First-principles data

Calculations on the (100) surface of SrFeB in P4/nmm (7.4 Å film) with optB88-vdW yield a net spin moment of 0.2 Bohr magnetons per atom.
Calculations on a Ga atom occupying an In lattice site (next to 4 Bi and 2 Te) in tetragonal indium bismuth telluride In3BiTe2 in I4/mmm, #139 (1 in 15) with r2SCAN yield a DOS within ~0.4 eV of E_F of 0.337 states/eV per atom.
Calculations on a neutral missing Ca atom in rhombohedral Ca2Y2Au3 intermetallic in R-3m, #166 (28-atom cell) with r2SCAN (remark: doubtful: the result may have an error that comes from the set-up or the analysis) yield a mean radial shift ⟨Δr⟩ of the defect's first neighbours (negative if inward) of -0.038 angstrom.
Calculations on a neutral missing Hf atom in orthorhombic LaHfNO2 in I2_12_12_1, #24 (30-atom cell) with PBEsol0 (remark: doubtful: the moment doesn't fit the electron count, so bands are partly filled on this k-mesh) yield a computed max. energy gap near E_F of 1.945 eV, a computed HOMO-LUMO gap of 0.000 eV, a total magnetization of the cell of 3 μB and a maximum local spin moment of 1.032 μB. Measurements on undoped LaHfNO2 (Pnma) find a band gap of 3.35 eV.
With r2SCAN, we obtain for tetragonal barium holmium palladium oxide BaHo2PdO5 in P4/mbm, #127 a maximum local spin moment of 3.898 μB.
Calculations on neutral interstitial Au in trigonal Au3Ag7In2 intermetallic in P3m1, #156 (48-atom cell) with r2SCAN (remark: doubtful: the cell, or its vacuum, may be too small for this result) yield a maximum host-atom displacement of 1.963 angstrom.
With GAM, we obtain for a Si atom occupying a Ge lattice site in orthorhombic CdSnGeO4 in Pmc2_1, #26 (1 in 4) (remark: doubtful: it includes the strain energy of another functional's geometry) a substitution energy E_sub of -0.6 eV.
Calculations on tetragonal WPd4 intermetallic in I4/m, #87 with PBEsol yield a computed bandgap energy of 0.0 eV.